Computed values

compound & symmetry & case & functional & remark & result & measured \\
\hline
ordered W0.5Mo0.5S0.5Se1.5 & Pmn21 & neutral Se vacancy defect (Vac_Se) (site 3 of 3), 24-atom cell & DFT (LDA) & - & calculated width of the largest electronic gap close to EF 0.278 eV; calculated energy gap between occupied and unoccupied states 0.278 eV & - \\
LiHS & Pmc21 & - & DFT-r2SCAN & - & calculated width of the largest electronic gap close to EF 3.889 eV; calculated energy gap between occupied and unoccupied states 3.889 eV & - \\
cubic GaP & - & neutral interstitial H (H_i), 32-atom cell & PW91 & - & calculated width of the largest electronic gap close to EF 1.073 eV; calculated energy gap between occupied and unoccupied states 0.000 eV & undoped GaP (zincblende, F-43m): band gap 2.25 eV (indirect) \\
SnPb3Mg2S6 & P3m1 & neutral interstitial S (S_i), 36-atom cell & DFT-HSE06 & - & calculated width of the largest electronic gap close to EF 0.432 eV; calculated energy gap between occupied and unoccupied states 0.432 eV & - \\
Se & P3121 & neutral Se vacancy (Vac_Se), 27-atom cell & DFT-HSE06 & doubtful: a missing or small moment may come from starting with too little spin, or none & calculated width of the largest electronic gap close to EF 0.565 eV; calculated energy gap between occupied and unoccupied states 0.000 eV; total magnetization of the cell 0.000 μ_B; highest spin moment of any atom 0.000 μ_B & undoped Se (hexagonal selenium, P3121): band gap 1.8 eV (quoted experimental value) \\
Li2GaAlO4 & C2/m & neutral Al vacancy, 32-atom cell & DFT-HSE06 & - & calculated width of the largest electronic gap close to EF 5.064 eV; calculated energy gap between occupied and unoccupied states 0.000 eV; total magnetization of the cell 3 μ_B; highest spin moment of any atom 0.452 μ_B & - \\
SnCs2BrI5 & I4mm & Nb incorporated on the Sn sublattice (Nb_Sn), 1 in 4 & PBE0 & doubtful & calculated width of the largest electronic gap close to EF 1.536 eV & SnCs2BrI5 (alloy, Fm-3m): band gap 1.38 eV (film, optical absorption edge) \\
ordered MgSi0.5Ge0.5O3 & Cm & neutral O vacancy defect (Vac_O) (site 6 of 6), 30-atom cell & HSE06@PBE & - & calculated width of the largest electronic gap close to EF 3.314 eV; calculated energy gap between occupied and unoccupied states 3.314 eV & - \\
ordered Cd0.5Zn0.5SnO3 & R3 & neutral Sn-on-Zn antisite (Sn_Zn), 40-atom cell & DFT-PBEsol & - & calculated width of the largest electronic gap close to EF 0.920 eV; calculated energy gap between occupied and unoccupied states 0.000 eV & - \\
Pb2TiSnO6 & I4mm & neutral Sn interstitial, 30-atom cell & DFT-PBEsol & - & calculated width of the largest electronic gap close to EF 0.225 eV; calculated energy gap between occupied and unoccupied states 0.000 eV & - \\
Ni2SiO4 spinel & - & B incorporated on the Si sublattice (B_Si), 1 in 4 & DFT-PBEsol & doubtful: the moment doesn't fit the electron count, so bands are partly filled on this k-mesh & calculated width of the largest electronic gap close to EF 0.538 eV; calculated energy gap between occupied and unoccupied states 0.000 eV & - \\
NbTaO5 & Pmn21 & P incorporated on the O sublattice (P_O) (next to 2 Nb and 1 Ta), 1 in 20 & PW91 & - & calculated width of the largest electronic gap close to EF 0.345 eV; calculated energy gap between occupied and unoccupied states 0.345 eV & - \\
ordered Hg0.5Mg0.5S & P3m1 & neutral Hg-on-Mg antisite (Hg_Mg), 36-atom cell & DFT-PBE & doubtful & calculated width of the largest electronic gap close to EF 0.638 eV; calculated energy gap between occupied and unoccupied states 0.638 eV & - \\
ordered Ge1.5Si1.5N4 & Pm & - & DFT-PBE & - & calculated width of the largest electronic gap close to EF 3.045 eV; calculated energy gap between occupied and unoccupied states 3.045 eV & - \\
WSSe & P-3m1 & - & PBE0@PBE & - & calculated width of the largest electronic gap close to EF 1.881 eV; calculated energy gap between occupied and unoccupied states 1.881 eV & WSSe (P3m1): optical gap 1.9 eV (film, 1 layer, 0 K, photoluminescence) \\
Zn2MgO3 & P3m1 & - & r²SCANh & - & calculated width of the largest electronic gap close to EF 2.501 eV; calculated energy gap between occupied and unoccupied states 2.501 eV & Zn2MgO3 (alloy, P63mc): band gap 3.99 eV (film, optical transmission) \\
Al2GaP3 & C222 & Sn incorporated on the Al sublattice (Sn_Al) (site 1 of 3), 1 in 8 & r²SCAN+rVV10 & - & calculated width of the largest electronic gap close to EF 1.825 eV; calculated energy gap between occupied and unoccupied states 0.000 eV & - \\
LiSbS3 & R3c & neutral S vacancy defect (Vac_S), 30-atom cell & HSE06@PBE & - & calculated width of the largest electronic gap close to EF 0.718 eV; calculated energy gap between occupied and unoccupied states 0.718 eV & - \\
ordered In0.375Ga0.625N & P3m1 & neutral In-on-Ga antisite (In_Ga) (site 5 of 5), 48-atom cell & DFT (LDA) & - & calculated width of the largest electronic gap close to EF 0.231 eV; calculated energy gap between occupied and unoccupied states 0.231 eV & - \\
MgZnSiO4 & I212121 & Al substituting for Zn, 1 in 4 & HSEsol & - & calculated width of the largest electronic gap close to EF 4.704 eV; calculated energy gap between occupied and unoccupied states 0.000 eV & - \\
ordered Mg0.5Zn0.5O & C2/m & neutral O vacancy defect (Vac_O) (next to 4 Mg and 2 Zn), 24-atom cell & HSE06@PBE & - & calculated width of the largest electronic gap close to EF 2.289 eV; calculated energy gap between occupied and unoccupied states 2.289 eV & Mg0.5Zn0.5O (alloy, P63mc): band gap 4.5 eV (film) \\
Al2GaAs3 & Cm & neutral As vacancy defect (Vac_As) (site 1 of 6), 36-atom cell & r²SCAN+rVV10 & - & calculated width of the largest electronic gap close to EF 0.727 eV; calculated energy gap between occupied and unoccupied states 0.000 eV & - \\
ordered Ge0.5Si2.5N4 & Pm & O incorporated on the N sublattice (O_N) (site 1 of 8), 1 in 16 & HSE06@PBE & - & calculated width of the largest electronic gap close to EF 2.465 eV; calculated energy gap between occupied and unoccupied states 1.306 eV; total magnetization of the cell 1 μ_B; highest spin moment of any atom 0.223 μ_B & - \\
ordered Ge2.5Si0.5N4 & R-3m & B incorporated on the Ge sublattice (B_Ge) (4-fold site), 1 in 10 & DFT-PBEsol & - & calculated width of the largest electronic gap close to EF 2.127 eV; calculated energy gap between occupied and unoccupied states 0.000 eV & - \\